{"compound": "PbSc2ZrO6 (lead scandium zirconium oxide)", "space_group": "R32", "system": "P = 4 GPa", "method": "GGA-PBEsol", "calculated energy gap [eV]": 2.3}
{"compound": "ordered Hf0.5Zr0.5O2", "space_group": "Pc", "system": "(100) biaxial strain, ε = -1%", "method": "r²SCAN", "remark": "doubtful", "directional harmonic mean hole mass ⟨1/mh*⟩⁻¹ [mₑ]": 2.748}
{"compound": "tetragonal tungsten disilicide", "system": "(001) biaxial strain, ε = -1.5%", "method": "GGA-PBEsol", "lowest zone-centre optic mode frequency (negative when imaginary) [cm-1]": 279.3}
{"compound": "Zr3GeO8", "space_group": "I-42m", "system": "+2.4% biaxial strain in the (001) plane, other dimensions held", "method": "GGA-PBEsol", "calculated energy gap [eV]": 3.8}
{"compound": "WMo2S6 (tungsten molybdenum sulfide)", "system": "freestanding sheet, +2.4% in-plane biaxial strain", "method": "CHGNet 0.3.0+D3(BJ) (machine-learned potential)", "ΔE vs. the undeformed cell [meV atom⁻¹]": 15.62, "average in-plane stress (tensile positive) [N/m]": 3.554}
{"compound": "SnPbZr2O6", "space_group": "Pmm2", "method": "GGA-PBE", "average volume per atom [Å³/atom]": 15}
{"compound": "TiCo intermetallic", "space_group": "P-6m2", "method": "GGA-PBEsol", "density of states N(E) averaged over approximately EF ± 0.2 eV [states/eV per atom]": 1.361, "average electron speed at the Fermi level [10⁵ m/s]": 2.226}
{"compound": "Sc2Ni2SnTe (scandium nickel tin telluride)", "space_group": "R3m", "method": "GGA-PBE", "remark": "doubtful: the gap is so narrow that the bands may be inverted", "electron effective mass m* [mₑ]": 0.75}
{"compound": "La2ScTiO6 (lanthanum scandium titanium oxide)", "space_group": "P4/mmm", "system": "P = 8 GPa", "method": "GGA-PBE", "density of states N(E) averaged over approximately EF ± 0.2 eV [states/eV per atom]": 0.405, "spin polarisation in the vicinity of the Fermi level [%]": 10.97}
{"compound": "Mo6CoAg intermetallic", "space_group": "Pm-3", "method": "DFT-LDA", "net magnetization [μ_B/atom]": 0.0}
{"compound": "Ba2CaO6Te", "space_group": "I4/m", "method": "GGA-PBEsol", "lowest zone-centre optic mode frequency (negative when imaginary) [cm-1]": 26.57, "average electronic part of the relative permittivity": 4.011, "directionally averaged long-wavelength refractive index": 2.003, "birefringence (ne − no)": 0.008}
{"compound": "Sn2SSe3", "space_group": "P-3m1", "system": "+3% biaxial strain in the (0001) plane", "method": "MACE-MPA-0+D3(BJ) (machine-learned potential)", "average volume per atom [Å³/atom]": 26}
{"compound": "LaYAl2O6 (lanthanum yttrium aluminum oxide)", "space_group": "P4/mmm", "method": "r²SCAN", "electron effective mass m* [mₑ]": 0.51}
{"compound": "Li2Zn2GaSb", "space_group": "R3m", "method": "GGA-PBE", "calculated energy gap [eV]": 0.0}
{"compound": "ordered As0.5P1.5Ga0.5Al0.5", "space_group": "P3m1", "method": "GGA-PBEsol", "E_f [eV per atom]": -0.1}
{"compound": "ordered Sn0.5Ge0.5Se0.5Te0.5", "space_group": "R3m", "method": "vdW-DF-cx", "remark": "doubtful: the gap is so narrow that the bands may be inverted", "directional harmonic mean hole mass ⟨1/mh*⟩⁻¹ [mₑ]": 0.156}
{"compound": "PbVNAs", "space_group": "P3m1", "method": "GGA-PBE", "average volume per atom [Å³/atom]": 19}
{"compound": "NiAg3 intermetallic", "space_group": "P4/mmm", "system": "ε_[110] = -0.5%, uniaxial", "method": "GGA-PBEsol", "mean transverse normal strain [%]": 0.212}
{"compound": "Li4NaF5", "space_group": "I4/mmm", "method": "PBE+D4", "electron effective mass m* [mₑ]": 0.84}
{"compound": "elpasolite F6FeKRb2", "method": "TASK", "net magnetization [μ_B/atom]": 0.5}
{"compound": "BaTiO3", "space_group": "Amm2", "system": "+3% biaxial strain in the (001) plane, other dimensions held", "method": "DFT-LDA", "⟨dNN⟩ [angstrom]": 2.064, "min. O–1NN distance [angstrom]": 1.854, "distance from O to its farthest first-shell neighbor [angstrom]": 2.179}
{"compound": "cadmium tin arsenide", "space_group": "R-3m", "method": "r²SCAN", "B0 [GPa]": 72}
{"compound": "ZrRuN2 (zirconium ruthenium nitride)", "space_group": "R-3m", "system": "(0001) biaxial strain, ε = +2%", "method": "TPSS", "calculated energy gap [eV]": 0.8}
{"compound": "CuGaO2", "space_group": "Pna21", "system": "-1% biaxial strain in the (100) plane", "method": "PBE+D3", "calculated minimum direct band gap [eV]": 0.240, "observed": "unstrained CuGaO2 (Pna21): band gap 1.47 eV (powder, diffuse reflectance absorption edge)"}